Computed values

Task: estimate the MACE-MPA-0 (machine-learned potential) result for CuIn3 [P4/mmm].
Answer: volume 23 Å³/atom

Q: What does DFT (PBE) give for YPb2TaO6 [Amm2] (+4.5% [010] uniaxial strain)?
A: The volume is 17 Å³/atom.

Measurements on unstrained PdCu3 (Pm-3m) find a volume of 12.56 Å³/atom (diffraction).
Task: estimate the DFT (PBEsol) result for L12 PdCu3 (-1.5% equibiaxial strain in (001)).
Answer: volume 12 Å³/atom

Experimentally, RuO2 (P42/mnm) has a volume of 10.46 Å³/atom (diffraction).
Task: estimate the DFT (PBE) result for RuO2 [Pa-3].
Answer: volume 10 Å³/atom

Q: What does AM05 give for TiTaRu2 [P4/mmm]?
A: The volume is 15 Å³/atom.

As measured, LaAlO3 (Pm-3m) has a volume of 11.11 Å³/atom (diffraction).
Task: estimate the r²SCAN+D3(BJ) result for cubic perovskite LaAlO3.
Answer: volume 11 Å³/atom

Task: estimate the DFT (PBEsol) result for Hf4GaAlC2 [P-6m2].
Answer: volume 16 Å³/atom

Q: What does DFT (PBEsol) give for GaAlAsSb [P3m1]?
A: The volume is 26 Å³/atom.

Task: estimate the r2SCAN meta-GGA result for Cd2SnGeAs4 [Aem2].
Answer: volume 27 Å³/atom

Q: What does DFT (PBEsol) give for MgIn2Si2 [P4mm]?
A: The volume is 25 Å³/atom.

As measured, LiNbO2 (P63/mmc) has a volume of 9.66 Å³/atom (diffraction).
Q: What does DFT (PBE) give for LiNbO2 [P-3m1]?
A: The volume is 11 Å³/atom.

Task: estimate the BLYP result for In2AlP2As [P3m1].
Answer: volume 27 Å³/atom

Q: What does PET-OMat-S (machine-learned potential) give for Mo3Ni [Pm-3m]?
A: The volume is 14 Å³/atom.

Task: estimate the DFT (PBE) result for MgZn3O4 [Pm].
Answer: volume 12 Å³/atom

Task: estimate the r²SCAN+D3(BJ) result for Li4MgZnSiGeO8 [Pm] (3 GPa).
Answer: volume 10 Å³/atom

In experiments on Sn (I41/amd), the volume is 27.05 Å³/atom (diffraction).
Task: estimate the MACE-MPA-0 (machine-learned potential) result for Sn [P43212].
Answer: volume 32 Å³/atom

Task: estimate the PET-OMat-S (machine-learned potential) result for PtRu3GeSi3 [Pm].
Answer: volume 14 Å³/atom

Q: What does MACE-MPA-0 (machine-learned potential) give for FeCoPdNi [Pmmm] (-3% [100] uniaxial strain)?
A: The volume is 12 Å³/atom.

Q: What does DFT (PBE) give for CoNi2TeO6 [R3]?
A: The volume is 11 Å³/atom.

Q: What does MACE-MPA-0+D3(BJ) (machine-learned potential) give for HgZnSe2 [P3m1]?
A: The volume is 26 Å³/atom.

Task: estimate the DFT-LDA result for HfTi3O8 [C222] (+1.2% [010] uniaxial strain).
Answer: volume 12 Å³/atom

As measured, unstrained ScRu (Pm-3m) has a volume of 16.43 Å³/atom (diffraction).
Q: What does r2SCAN meta-GGA give for B2 ScRu [Pm-3m] (+1.5% equibiaxial strain in (001))?
A: The volume is 17 Å³/atom.

Q: What does r2SCAN meta-GGA give for MgZn2O3 [Imm2] (20 GPa)?
A: The volume is 11 Å³/atom.

As measured, GaInO3 (P63/mmc) has a volume of 11.42 Å³/atom (diffraction).
Task: estimate the r2SCAN meta-GGA result for GaInO3 [P63/mmc].
Answer: volume 12 Å³/atom